First-principles data

In the lab, unstrained RuSi (P213) shows a band gap of 0.26 eV (electrical transport).
Task: estimate the PBE0 result for FeSi-type RuSi ((111) in-plane biaxial strain of -3%) (remark: doubtful).
Answer: computed band gap 1.2 eV

Task: estimate the vdW-DF-cx result for As5P3 [P3m1] (+2% uniaxial strain along [11-20]).
Answer: computed band gap 0.0 eV